Simulation summary

When Cd2PCl [P3m1] is calculated with r2SCAN meta-GGA, the calculated band gap is 0.00 eV.
We ran HSE06 hybrid DFT on Hf3SnC4 [P-43m] and found that its calculated band gap is 1.50 eV.
When RuCoNi(11-20) [P3m1] (3.9 Å slab) is calculated with DFT (PBEsol), the calculated band gap is 0.00 eV.
When defect stannite ZnGa2S4(101) (14.0 Å slab) is calculated with HSE06@PBE, the calculated band gap is 3.09 eV.
When IrAl3(111) [Pm-3m] (8.9 Å slab) is calculated with DFT (PBEsol), the calculated band gap is 0.00 eV.
When Hf2Sn2S5Se3 [Pm] is calculated with HSE06 hybrid DFT, the calculated band gap is 0.45 eV.
When a (0001)-oriented slab of ScCd3 (ca. 10 Å thick, outermost cadmium exchanged for silver) is calculated with HSEsol, the calculated band gap is 0.00 eV.
When BaSrNF(11-20) [R3m] (5.8 Å slab) is calculated with PBE+D4, the calculated band gap is 0.34 eV.
When YGaAlN3 [Cc] is calculated with HSE06@PBE, the calculated band gap is 3.76 eV.
We ran HSE06@PBE on rhombohedral LiNbO3(11-20) [R3c] (5.1 Å slab) and found that its calculated band gap is 5.50 eV. In the lab, bulk LiNbO3 (R3c) shows a band gap of 3.76 eV (powder, diffuse reflectance).
We ran HSE06@PBE on monoclinic GaAlO3(110) (5.8 Å slab) and found that its calculated band gap is 4.77 eV. Measurements on GaAlO3 (alloy, R-3c) find a band gap of 6.45 eV (film, XPS energy-loss onset).
We ran HSE06+D3(BJ) on InGaSe2 [P3m1] and found that its calculated band gap is 1.14 eV.
We ran HSE06@PBE on the (10-10) surface of Ge3Si [P63mc] (7.0 Å film, hydrogen-capped) and found that its calculated band gap is 1.66 eV.
We ran DFT (PBEsol) on hexagonal Gd2O3(0001) (5.8 Å slab) and found that its calculated band gap is 2.94 eV. In the lab, bulk Gd2O3 (Ia-3) shows a band gap of 5.3 eV (approximate).
When BiSbSe3 [Pnma] is calculated with r2SCAN meta-GGA, the calculated band gap is 1.16 eV.
We ran DFT-LDA on Hf3SnZr4S16 [C2/m] and found that its calculated band gap is 0.27 eV.